| Formula | Space group | Case | observed | Theory | Remark | Result |
|---|---|---|---|---|---|---|
| rhombohedral GaIn4Sb2As3 | R3m, rhombohedral | - | - | PET-MAD-S 1.6 (machine-learned potential) | - | formation energy per atom -0.3 eV per atom |
| trigonal HfSn2S6 | P-3m1, trigonal | (0001) plane strained biaxially by -3% | - | GLLB-SC | - | hole effective mass (harmonic mean over directions) 0.428 mₑ |
| monoclinic LiP2VSe6 | C2, monoclinic | - | - | rev-vdW-DF2 | - | electron spin polarization in an energy window around EF 100 %; largest local magnetic moment (spin contribution) 1.814 Bohr magnetons |
| rhombohedral NiRu | R-3m, rhombohedral | (0001) plane strained biaxially by -0.75% | - | DFT (PBE) | - | unit cell dimension a 2.600 Å; unit-cell edge length c 12.68 Å; crystallographic density Dx 10.73 g cm⁻³; average nearest-neighbor distance ⟨dNN⟩ 2.592 Å; shortest Ru–neighbor distance in the first coordination shell 2.592 Å; d_max from Ru to its first coordination shell 2.600 Å |
| SnReS4 | - | 2D sheet | - | PBEsol+SOC | - | theoretical energy gap 0.0 eV |
| monoclinic BiScSr2O6 | C2/c, monoclinic | - | - | vdW-DF-cx | doubtful: it includes the strain energy of another functional's geometry | formation energy per atom -2.7 eV per atom |
| hexagonal ZnMgNF | P-6m2, hexagonal | (0001) plane strained biaxially by -2% | - | DFT (PBEsol) | - | out-of-plane strain normal to (0001) 1.087 % |
| monoclinic PtPdS2 | C2/m, monoclinic | - | - | DFT-LDA | - | theoretical energy gap 0.0 eV |
| CoNbS4 | - | sheet | - | DFT (PBEsol) | - | work function φ 5.2 eV |
| trigonal ordered In0.5Al0.5N | P3m1, trigonal | - | - | DFT-LDA | - | elastic modulus C33 344.2 GPa; elastic modulus C44 62.14 GPa |
| monoclinic Ni2PtIrSi4 | Pm, monoclinic | - | - | BLYP | - | DOS within ~0.2 eV of EF 0.314 states/eV per atom |
| Cd2SeTe | P3m1 | - | - | DFT (PBE) | - | B0 39 GPa |
| orthorhombic FeNi | Pmmn, orthorhombic | - | FeNi (P4/mmm): volume 11.49 Å³/atom (diffraction) | MACE-MPA-0 (machine-learned potential) | - | average volume per atom 12 Å³ per atom |
| rhombohedral ordered ZnSe0.4Te0.6 | R3m, rhombohedral | - | - | DFT (PBE) | - | average volume per atom 27 Å³ per atom |
| tetragonal BiMgK | P4/nmm, tetragonal | - | - | DFT (r2SCAN) | - | electron effective mass m* 0.10 mₑ |
| L12 Tl3La | Pm-3m, cubic | - | formation enthalpy -181 kJ/mol (AuCu3 type, 298 K, calorimetry) | PET-OMAD-S (machine-learned potential) | - | formation energy per atom -0.3 eV per atom |
| tetragonal NbZr2HfO8 | P-4m2, tetragonal | (001) plane strained biaxially by -0.75% | - | DFT (PBE) | - | average volume per atom 11 Å³ per atom |
| wurtzite InN | P63mc | - | InN (F-43m): highest zone-centre phonon 457 cm⁻¹ (film, Raman scattering) | DFT (PBE) | without LO-TO splitting | highest optical phonon frequency at Γ 539 cm⁻¹ |
| cubic Ni6BiPO12 | F-43m, cubic | - | - | PBE+U | - | net spin moment 0.5 μ_B/atom |
| orthorhombic Al11NiTa4 | C222, orthorhombic | (001) plane strained biaxially by +2% | - | DFT-LDA | - | average volume per atom 16 Å³ per atom |
| rhombohedral AlInO3 | R32, rhombohedral | - | - | TPSS | - | electron effective mass m* 0.25 mₑ |
| tetragonal HfPbO2S | P4/mmm, tetragonal | 12 GPa | - | DFT (r2SCAN) | - | theoretical direct band gap 1.631 eV |
| zinc-blende manganese arsenide | - | - | MnAs (NiAs type, P63/mmc): saturation moment per atom 1.7 μB (0 K) | MS2 | - | net spin moment 1.9 μ_B/atom |
| hafnium disulfide | - | 2D sheet | - | DFT-LDA | - | ionization potential (IP) 6.6 eV |